With DFT (r2SCAN), we obtain for trigonal Ti5Cu3Pt2 [P3m1] a density of 9.022 g/cm³, a mean distance to the nearest neighbour of 2.688 Å, a lattice constant a of 2.841 Å, a lattice constant c of 21.59 Å and a mean distance from the Pt site to its 12 nearest neighbours of 2.770 Å.
With DFT (r2SCAN), we obtain for monoclinic ordered ReSi0.5Ge0.5 [P21] a density of 13.90 g/cm³, a mean distance to the nearest neighbour of 2.421 Å, a lattice constant a of 4.833 Å, a lattice constant b of 4.833 Å, a lattice constant c of 4.842 Å and a β of the conventional cell of 90.86 °.
Calculations on Zr2Pt3SSe9 [Cm] with HSE06+D3 yield a density of 7.361 g/cm³, a mean distance to the nearest neighbour of 2.510 Å, a lattice constant a of 22.33 Å, a lattice constant b of 3.705 Å, a lattice constant c of 8.421 Å and a β of the conventional cell of 102.0 °.
Calculations on orthorhombic FeCo4Ni3 [Pmm2] with DFT (PBEsol) yield a density of 9.249 g/cm³, a mean distance to the nearest neighbour of 2.439 Å, a lattice constant a of 2.449 Å, a lattice constant b of 3.484 Å, a lattice constant c of 9.840 Å and a mean distance from the Fe site to its 12 nearest neighbours of 2.467 Å.
Experiment gives Ni2P2O7 (P21/c) a = 4.475, c = 5.212 Å (diffraction, on the paper's own axes). Experiment gives Ni2P2O7 (β, C2/m) a density of 4.1698 g/cm³ (single crystal, 853 K, X-ray density, high-temperature Weissenberg X-ray). Calculations on σ-Ni2P2O7 [P21/c] with DFT (r2SCAN) (remark: not the ground state) yield a density of 4.277 g/cm³, a mean distance to the nearest neighbour of 1.616 Å, a lattice constant a of 4.458 Å, a lattice constant b of 9.862 Å, a lattice constant c of 5.188 Å and a β of the conventional cell of 97.32 °.
With DFT (r2SCAN), we obtain for Ba2AuN [Cmcm] a density of 7.357 g/cm³, a mean distance to the nearest neighbour of 2.856 Å, a lattice constant a of 3.878 Å, a lattice constant b of 20.00 Å, a lattice constant c of 5.653 Å and a shortest distance from Au to another atom of 3.300 Å.
Calculations on monoclinic SrTiV2O8 [C2/m] with hybrid DFT (HSE06) yield a density of 3.474 g/cm³, a mean distance to the nearest neighbour of 1.782 Å, a lattice constant a of 8.700 Å, a lattice constant b of 5.592 Å, a lattice constant c of 7.180 Å and a β of the conventional cell of 91.11 °.
Calculations on monoclinic Sc2In2N3F3 [C2] with DFT (r2SCAN) yield a density of 5.104 g/cm³, a mean distance to the nearest neighbour of 2.090 Å, a lattice constant a of 10.61 Å, a lattice constant b of 5.185 Å, a lattice constant c of 5.843 Å and a β of the conventional cell of 122.1 °.
With DFT (r2SCAN), we obtain for tetragonal VNi2Zn3 [P4/mmm] a density of 8.284 g/cm³, a mean distance to the nearest neighbour of 2.511 Å, a lattice constant a of 2.667 Å, a lattice constant c of 10.27 Å and a mean distance from the V site to its 12 nearest neighbours of 2.681 Å.
Calculations on triclinic Al5GaN5As [P1] with hybrid DFT (HSE06) yield a density of 3.990 g/cm³, a mean distance to the nearest neighbour of 1.942 Å, a lattice constant a of 4.610 Å, a lattice constant b of 5.592 Å, a lattice constant c of 6.503 Å and a mean distance from the N site to its 4 nearest neighbours of 1.942 Å.
With DFT (r2SCAN), we obtain for InAlS2 [Cm] a density of 3.443 g/cm³, a mean distance to the nearest neighbour of 2.411 Å, a lattice constant a of 6.040 Å, a lattice constant b of 12.33 Å, a lattice constant c of 6.099 Å and a β of the conventional cell of 119.0 °.
With DFT (r2SCAN), we obtain for orthorhombic ScNiO3 [Pnma] (spins alternating (110) planes) a density of 5.267 g/cm³ and a mean distance to the nearest neighbour of 1.921 Å.
Measurements on BaCuBi (P63/mmc) find a = 4.726, c = 9.438 Å (diffraction). Calculations on hexagonal BaCuBi [P63/mmc] with DFT (PBEsol) yield a density of 7.650 g/cm³, a mean distance to the nearest neighbour of 2.990 Å, a lattice constant a of 4.668 Å, a lattice constant c of 9.427 Å and a mean distance from the Cu site to its 3 nearest neighbours of 2.695 Å.
With DFT (PBEsol), we obtain for orthorhombic CoAu3In3Sn [Pmm2] (spins alternating (010) planes) a density of 11.90 g/cm³ and a mean distance to the nearest neighbour of 2.719 Å.
With DFT (r2SCAN), we obtain for monoclinic ordered Mg0.5Cd0.5SnTe2 [P2/m] a density of 6.135 g/cm³, a mean distance to the nearest neighbour of 3.060 Å, a lattice constant a of 7.582 Å, a lattice constant b of 4.396 Å, a lattice constant c of 7.631 Å and a β of the conventional cell of 109.7 °.
With DFT (PBEsol), we obtain for O3-LiCrO2 (spins alternating (0001) planes) a density of 4.348 g/cm³ and a mean distance to the nearest neighbour of 2.023 Å.
With DFT (r2SCAN), we obtain for tetragonal TiNi2Au [P4/mmm] a density of 11.30 g/cm³, a mean distance to the nearest neighbour of 2.611 Å, a lattice constant a of 3.941 Å, a lattice constant c of 3.427 Å and a mean distance from the Au site to its 12 nearest neighbours of 2.670 Å.
Calculations on cubic TaTi2 [Fd-3m] with DFT (r2SCAN) yield a density of 8.817 g/cm³, a mean distance to the nearest neighbour of 2.793 Å, a lattice constant a of 7.470 Å and a mean distance from the Ti site to its 6 nearest neighbours of 2.641 Å.
Calculations on monoclinic ordered Ga0.25Al0.75P0.5As0.5 [C2] with hybrid DFT (HSE06) yield a density of 3.481 g/cm³, a mean distance to the nearest neighbour of 2.398 Å, a lattice constant a of 11.14 Å, a lattice constant b of 11.14 Å, a lattice constant c of 7.879 Å and a β of the conventional cell of 135.0 °.
With DFT (r2SCAN), we obtain for cubic Ag3PSe4 [P-43m] a density of 5.521 g/cm³, a mean distance to the nearest neighbour of 2.396 Å, a lattice constant a of 5.864 Å and a mean distance from the Se site to its first shell of neighbours of 2.243 Å.
With r²SCAN+D3(BJ), we obtain for triclinic C22H32Se4 [P-1] a density of 1.880 g/cm³, a mean distance to the nearest neighbour of 1.187 Å, a lattice constant a of 6.127 Å, a lattice constant b of 6.477 Å, a lattice constant c of 14.52 Å and a mean distance from the Se site to its 2 nearest neighbours of 1.895 Å.
With DFT (r2SCAN), we obtain for HfZnGa [P63/mmc] a density of 10.47 g/cm³, a mean distance to the nearest neighbour of 2.610 Å, a lattice constant a of 4.248 Å, a lattice constant c of 6.364 Å and a mean distance from the Hf site to its 14 nearest neighbours of 2.960 Å.
When InMnAu2 (Fm-3m) is measured, a = 6.644 Å (L21, 298 K). Calculations on InMnAu2 [Fm-3m] with DFT (PBEsol) yield a density of 13.53 g/cm³, a mean distance to the nearest neighbour of 2.822 Å, a lattice constant a of 6.516 Å and a mean distance from the In site to its 8 nearest neighbours of 2.822 Å.
With hybrid DFT (HSE06), we obtain for tetragonal Rb2MoOCl5 [I4mm] a density of 2.953 g/cm³, a mean distance to the nearest neighbour of 2.506 Å, a lattice constant a of 7.207 Å, a lattice constant c of 9.962 Å and a mean distance from the Rb site to its 12 nearest neighbours of 3.589 Å.